Sr5Ta4O15 (P-3m1): theory against experiment

### Lattice constant c
| source | value | notes |
|---|---|---|
| HSE | 11.56 Å | calculated |
| experiment | 11.42 Å | Ba5Ta4O15 type |
| experiment | 11.475 Å | powder XRD |

### Band gap
| source | value | notes |
|---|---|---|
| r²SCANh | 4.39 eV | calculated |
| r²SCAN | 3.56 eV | calculated |
| M08-HX | 7.32 eV | calculated |
| DD-RSH-CAM with spin-orbit coupling | 5.55 eV | calculated |
| HSE | 4.48 eV | calculated |
| GAM | 3.21 eV | calculated |
| r²SCAN+rVV10 | 3.51 eV | calculated |
| DFT-LDA | 3.00 eV | calculated |
| GW (G0W0 from r²SCAN) | 5.15 eV | calculated |
| r²SCAN0 | 5.52 eV | calculated |
| LAK | 3.78 eV | calculated |
| DD-r²SCANH with spin-orbit coupling | 5.31 eV | calculated |
| GGA-PBEsol | 2.93 eV | calculated |
| experiment | 4.75 eV | powder |

### Lattice constant a
| source | value | notes |
|---|---|---|
| HSE | 5.662 Å | calculated |
| experiment | 5.67 Å | Ba5Ta4O15 type |
| experiment | 5.646 Å | powder XRD |